Calculated properties

Ba2CdAsP (space group Cmc21) by r2SCAN+rVV10 => density 5.24 g/cm³, energy above competing phases -3 meV/atom, cohesive energy 3.61 eV/atom
ScPtBe (space group Cmcm) by r2SCAN => bulk modulus 142 GPa
La5Ir3 (space group P4/ncc) by r2SCAN => volume 27.1 Å³/atom
ordered In0.2Al0.8N (space group I-4m2) by r2SCAN => electronic permittivity by r2SCAN 4.77; vs experiment: In0.2Al0.8N (alloy, P63mc): electronic permittivity 4.8 (film, along c, 300 K, spectroscopic ellipsometry)
KAgSe2 (space group P4/mbm), element: Ag by r2SCAN+rVV10, harmonic => lowest optical phonon at Γ (negative if imaginary) by r2SCAN 26 cm⁻¹, highest phonon at Γ without the LO shift by r2SCAN 242 cm⁻¹, lowest phonon among the waves that double the cell (negative if imaginary) by r2SCAN 25 cm⁻¹, most imaginary phonon (negative, or 0 if there is none) by r2SCAN 0 cm⁻¹, top of the phonon spectrum by r2SCAN 254 cm⁻¹, mean phonon frequency by r2SCAN 125 cm⁻¹
ScZrN2 (space group R-3m), spin-orbit: if heavy by r2SCAN => resistivity at 300 K of a square wire 8 nm wide in r2SCAN, with any correction for spin-orbit coupling 26.3 μΩ cm
ordered Cd0.5Zn0.5Sb (space group P2_1/c), temperature: 300 by r2SCAN => lattice thermal conductivity in its best direction at 300 K by the Boltzmann equation in r2SCAN 1.24 W/(m K), mean lattice thermal conductivity with one isotope of each element at 300 K by the Boltzmann equation in r2SCAN 1.13 W/(m K), share of the heat-carrying phonons' scattering that is by four-phonon collisions at 300 K by the Boltzmann equation in r2SCAN 16.9 %, free path beyond which half of the heat is carried at 300 K by the Boltzmann equation in r2SCAN 67.6 nm, lattice thermal conductivity along a at 300 K by the Boltzmann equation in r2SCAN 1.02 W/(m K), lattice thermal conductivity along b at 300 K by the Boltzmann equation in r2SCAN 1.13 W/(m K)
ZrSnTe3 (space group Pnma), (001) surface by r2SCAN => surface energy 0.06 J/m2
TlLaSe2 (space group Fd-3m) by HSE06 => calculated least direct gap 2.46 eV
Ru4RhPdAg6Zn3Ge2Si (space group P4mm) by PBEsol => resistivity at 300 K of a square wire 8 nm wide 16.7 μΩ cm
TaWC2 (space group P4/mmm) by r2SCAN => density 15.04 g/cm³, energy above competing phases 243 meV/atom, cohesive energy 7.98 eV/atom, states at Fermi level 0.38 per eV per atom
Nb2Ni(001) slab (space group P4_2/mnm) by r2SCAN => surface energy 2.48 J/m2
Na4CoGa3O8 (space group R-3m) by r2SCAN+rVV10 => calculated band gap 2.14 eV
Ti2GaC (space group R-3m) by PBEsol => calculated band gap 0.00 eV
rutile SnO2, temperature: 300 by r2SCAN => lattice thermal conductivity in its best direction at 300 K by the Boltzmann equation in r2SCAN 59.84 W/(m K), mean lattice thermal conductivity with one isotope of each element at 300 K by the Boltzmann equation in r2SCAN 48.75 W/(m K), share of the heat-carrying phonons' scattering that is by four-phonon collisions at 300 K by the Boltzmann equation in r2SCAN 3.8 %, free path beyond which half of the heat is carried at 300 K by the Boltzmann equation in r2SCAN 80.5 nm, lattice thermal conductivity along a at 300 K by the Boltzmann equation in r2SCAN 39.26 W/(m K), lattice thermal conductivity along b at 300 K by the Boltzmann equation in r2SCAN 39.26 W/(m K); vs experiment: thermal conductivity 55 W/(m K) (rutile, in the basal plane)
OsSb2 (space group Pnnm) by a learned potential, at 300 K with vibrations, on a structure that the potential relaxed and DFT didn't => volume at 300 K with vibrations by a learned potential 21.32 Å³ per atom; vs experiment: volume 21.24 Å³/atom (298 K, diffraction)
HgAl2SiAs4 (space group I-4) by r2SCAN+rVV10 => net magnetic moment 0.00 μB/atom
GdLu3O6(101) slab (space group Ibca) by r2SCAN => surface energy 1.38 J/m2
Mn3Ta6O11 (space group P-3m1), double counting: following, bands: pbesol, kelvin: 600, wavelength: 633 by PBEsol+DMFT at 600 K with no U on the anions, paramagnetic, at long wavelengths => long-wave refractive index by DMFT 3.05
Sn2GeRuS4 (space group P1) by r2SCAN => bulk modulus 63 GPa
CaZnTi2O6 (space group P4_2mc) by r2SCANh => volume 10.4 Å³/atom
CuBTe2 (space group I-42d) by r2SCAN => density 6.32 g/cm³, energy above competing phases 146 meV/atom, cohesive energy 3.56 eV/atom
Ge5P6 (space group C2/m) by HSE06 => net magnetic moment 0.00 μB/atom
YCrTeO6 (space group P-31c) by r2SCAN+U => density 5.48 g/cm³, energy above competing phases -15 meV/atom